Simulation summary

| crystal | space group | system | method | remark | result | measured |
|---|---|---|---|---|---|---|
| C₄H₆Cl₁₀Ge₄ | P-1, No. 2 | - | HSE06+D3 | - | computed minimum direct band gap 5.407 eV | - |
| PdIr₄Nb₅ | P4/mmm, No. 123 | [001] axis strained uniaxially by +1% | DFT (r2SCAN) | - | average volume per atom 16.0 Å³/atom | - |
| Ga₅Mn₂ | P4/mbm, No. 127 | (110)-plane biaxial strain: +3.6%, cell clamped out of plane | DFT (r2SCAN) | - | net magnetization 0.87 μB per atom | unstrained Ga5Mn2 (P4/mbm): saturation moment per atom = 0.3871 μB (magnetisation measurement) |
| keatite (SiO2) | P43212 | -4.5% uniaxial strain along [110] | non-SCC DFTB (tight binding) | - | average volume per atom 13.5 Å³/atom | unstrained SiO2 (P41212): volume = 13.34 Å³/atom (diffraction) |
| GaAlAu₁₀Sr₂ | P-4m2, No. 115 | [001] axis strained uniaxially by -1% | DFT (r2SCAN) | - | computed band gap Eg 0.00 eV | - |
| Ga₃Nb₄ | I4/mmm, No. 139 | - | PET-OMat-S (machine-learned potential) | without LO-TO splitting | highest optical phonon frequency at Γ 219 1/cm | - |
| HfSc₂N₃ | P-3m1, No. 164 | - | DFT-PBEsol | - | computed band gap Eg 0.00 eV | - |
| Mn₃CrNb₄ | P4/mmm, No. 123 | - | PET-OMat-S (machine-learned potential) | - | formation enthalpy -0.09 eV per atom | - |
| ReMoS₄ | P-3m1, No. 164 | pressurized to 1 GPa | rev-vdW-DF2 | - | average volume per atom 17.3 Å³/atom | - |
| MgCaRb₂Sb₂ | P-4m2, No. 115 | uniaxial strain ∥ [001]: +1%, transverse dimensions constant | GW (G0W0 from PBEsol) | - | computed minimum direct band gap 1.825 eV | - |
| D022 Al₃Nb | - | - | WC | - | density of states N(E) averaged over approximately EF ± 0.2 eV 0.167 states/eV per atom; Fermi velocity averaged over the Fermi surface 2.959 10⁵ m/s; energy per atom referenced to the Pm-3m structure -163.7 meV per atom | - |
| TaCo2Al5 | I4/mmm | - | DFT-PBEsol | - | softest optical mode frequency at q = 0 (negative if unstable) 134.4 1/cm; reflectance R at λ = 589 nm 55.59 %; refractive index at 589 nm 3.639; k (589 nm) 3.355; refractive index at 193 nm 1.601; k (193 nm) 2.696 | - |